According to GGA-PBEsol, Ba3SiO [Pm-3m] has a V/N of 29.9 Å³/atom.
According to r²SCAN, CuUP<sub>2</sub> [I4/mmm] has an electronic DOS in a window of about ±0.2 eV centered on the Fermi energy of 0.645 states/eV per atom, a spin polarisation in the vicinity of the Fermi level of 64.50 % and a largest atomic spin magnetic moment of 2.006 μ_B.
According to EV93, Bi<sub>2</sub>Cr<sub>2</sub>Ra [I4/mmm] (-1% biaxial strain in the (110) plane) has a magnetization M of 0.00 μB per atom.
At the HSE level, Mg2CdZnS4 [P3m1] shows a V/N of 22.6 Å³/atom.
At the HSE level, Ru2Ge3 [R-3c] (-0.5% biaxial strain in the (10-10) plane) shows a V/N of 16.6 Å³/atom. Measurements on unstrained Ru2Ge3 (Pbcn) find a volume of 14.68 Å³/atom (diffraction).
At the GGA-PBEsol level, ScRh4In3 [Pmmm] (-3% uniaxial strain along [010]) shows a V/N of 16.1 Å³/atom.
According to GGA-PBEsol, CrAsSe [Pca2<sub>1</sub>] (spins parallel) has a largest atomic spin magnetic moment of 2.888 μ_B.
At the HISS level, U<sub>3</sub>Si<sub>2</sub>C<sub>2</sub> [I4/mmm] shows an electronic DOS in a window of about ±0.2 eV centered on the Fermi energy of 0.282 states/eV per atom, a spin polarisation in the vicinity of the Fermi level of 20.91 % and a largest atomic spin magnetic moment of 1.792 μ_B.
According to r²SCAN+D3(BJ), PtNO<sub>2</sub>F<sub>6</sub> [Cmmm] (-0.8% uniaxial strain along [010]) has an electronic DOS in a window of about ±0.2 eV centered on the Fermi energy of 0.545 states/eV per atom, a spin polarisation in the vicinity of the Fermi level of -94.10 %, a largest atomic spin magnetic moment of 0.479 μ_B, an energy difference ΔE with respect to the unstrained lattice of 0.137 meV atom⁻¹ and a uniaxial stress (tension positive) of -0.303 GPa.
At the HSE level, CaAu2Sn7 [I4/mmm] shows a V/N of 26.3 Å³/atom.
According to GGA-PBEsol, LiCd2InSe4 [I-42m] (+3% biaxial strain in the (001) plane, other dimensions held) has a hole effective mass m<sub>h</sub>* harmonically averaged over directions of 0.316 m_e, an energy difference ΔE with respect to the unstrained lattice of 11.82 meV atom⁻¹ and a mean in-plane normal stress in the tension-positive convention of 2.235 GPa.
At the HSE level, Cd<sub>6</sub>Hg<sub>2</sub>S<sub>7</sub>Se [P3m1] (+2% biaxial strain in the (11-20) plane, other dimensions held) shows a mean nearest-neighbor separation of 2.595 angstrom, a minimum first-shell distance around Cd of 2.587 angstrom and a first-shell Cd bond distance (max.) of 2.652 angstrom.
At the r²SCAN level, ZnCd<sub>4</sub>SeTe<sub>4</sub> [R3m] shows a V/N of 32.6 Å³/atom.
At the GGA-PBEsol level, Y4Sb3S [Pmm2] (+1% biaxial strain in the (100) plane) shows an electronic DOS in a window of about ±0.2 eV centered on the Fermi energy of 0.368 states/eV per atom, an energy difference ΔE with respect to the unstrained lattice of 2.054 meV atom⁻¹ and a mean in-plane normal stress in the tension-positive convention of 1.227 GPa.
At the optB88-vdW level, Bi<sub>2</sub>La<sub>8</sub>Te<sub>4</sub>SeS [C2/m] (remark: doubtful: it includes the strain energy of another functional's geometry) shows a heat of formation of -1.60 eV/atom.
At the LDA level, LiHS [Pmc21] shows a hole effective mass m<sub>h</sub>* harmonically averaged over directions of 0.881 m_e.
At the GGA-PBEsol level, Li<sub>2</sub>CsBr<sub>3</sub> [P-4m2] (remark: without LO-TO splitting) shows a highest-frequency Γ mode without LO–TO splitting of 360 cm-1.
At the LDA level, Al<sub>2</sub>MgSe<sub>4</sub> [R-3m] shows a V/N of 23.4 Å³/atom.
According to r²SCAN+SOC, AlInTi<sub>2</sub> [P4/mmm] (+0.8% biaxial strain in the (100) plane) has an electronic DOS in a window of about ±0.2 eV centered on the Fermi energy of 0.745 states/eV per atom, an avg. Fermi velocity v<sub>F</sub> of 3.395 10⁵ m/s, an energy difference ΔE with respect to the unstrained lattice of 1.688 meV atom⁻¹ and a mean in-plane normal stress in the tension-positive convention of 1.856 GPa.
At the GGA-PBEsol level, Heusler LuNi2Sn [Fm-3m] (on the lattice of UNi2Sn) shows a magnetization M of 0.00 μB per atom.
According to vdW-DF, Ru<sub>7</sub>Rh [Fm-3m] has an electronic DOS in a window of about ±0.2 eV centered on the Fermi energy of 1.018 states/eV per atom.
According to GGA-PBEsol, Mo<sub>4</sub>MgCa<sub>3</sub>O<sub>16</sub> [C2] (+3% shear strain between [001] and [010]) (remark: doubtful) has a CBM effective mass of 7.85 m_e.
According to evGW0@PBEsol, K2LiAg3V2O8 [P-4] (+2% biaxial strain in the (001) plane) has a theoretical lowest direct bandgap of 3.441 eV.
According to MS2, VSi [Fm-3m] has an electronic DOS in a window of about ±0.2 eV centered on the Fermi energy of 0.916 states/eV per atom, an avg. Fermi velocity v<sub>F</sub> of 4.022 10⁵ m/s and an energy relative to the P213 phase of 507.3 meV atom⁻¹.